Computed values

Sr2TiN2Br2 in I4/mmm, at a pressure of 15 GPa / r2SCAN / calculated bandgap energy: 0.48 eV
ReO2 in P42/mnm / PBEsol / mean atomic volume: 10.8 Å³ per atom; vs measured: ReO2 (Pbcn): volume = 10.41 Å³/atom (diffraction)
SnMoSe4 in P2/m, lattice fixed to that of SnMoS4 / PBE / calculated bandgap energy: 0.00 eV
B2 CuZn / LDA / density of states within about 0.2 eV of the Fermi energy: 0.244 states/eV per atom / average Fermi velocity: 13.57 10⁵ m/s